Calculated properties

cubic lanthanum cobalt oxide in Pm-3m, P = 7.5 GPa by PBEsol → volume per atom 10.5 Å3/atom [expt.: LaCoO3 (Pm-3m) at ambient pressure: volume = 11.15 Å³/atom (diffraction)]
NbMoS4 in P-6m2, +2% biaxial strain in the (0001) plane by PBE+D3(BJ) → volume per atom 18.6 Å3/atom
L12 Fe3Pd in Pm-3m by PBE → volume per atom 13.1 Å3/atom [expt.: volume = 13.91 Å³/atom (diffraction)]
tungsten digermanide (WGe2) in I4/mmm by PBE+D3(BJ) → volume per atom 15.0 Å3/atom
cubic lanthanum orthoferrite in Pm-3m, P = 2 GPa by CHGNet 0.3.0 (machine-learned potential) → volume per atom 12.2 Å3/atom [expt.: LaFeO3 (Pnma) at ambient pressure: volume = 12.11 Å³/atom (diffraction)]
Cu3Pt7 in C2 by PBE → volume per atom 14.8 Å3/atom
O5SnW in Pm, uniaxially strained by +2.4% along [001] by PBEsol → volume per atom 13.9 Å3/atom
zinc(II) sulfide (ZnS) in P3m1 by PBE → volume per atom 20.2 Å3/atom [expt.: ZnS (10-layer polytype, P63mc): volume = 19.76 Å³/atom (diffraction)]
GeO4Sn in Pmn2_1 by rigid-ion Morse (force field) → volume per atom 10.6 Å3/atom
MoW7 in C2/m, uniaxially strained by -0.8% along [010] by PBE → volume per atom 16.0 Å3/atom
AlBP2 in P3m1 by PBE → volume per atom 16.1 Å3/atom
cubic argentous oxide by vdW-DF-C09 → volume per atom 17.7 Å3/atom [expt.: volume = 17.50 Å³/atom (diffraction)]
Al3AsIn2P4 in R3m by LDA → volume per atom 22.6 Å3/atom
Ag2I3 in R-3c, at 1.5 GPa by LDA (remark: doubtful: it relaxed to a cell whose proportions differ from the given one's by over 8%) → volume per atom 28.0 Å3/atom
GaInO6Y2 in P-6m2, P = 6 GPa by PET-OMAD-S (machine-learned potential) → volume per atom 12.7 Å3/atom
AlSn3 in P4/mmm by PBE (remark: doubtful: the cell's symmetry or starting geometry may have kept it from a lower structure) → volume per atom 25.2 Å3/atom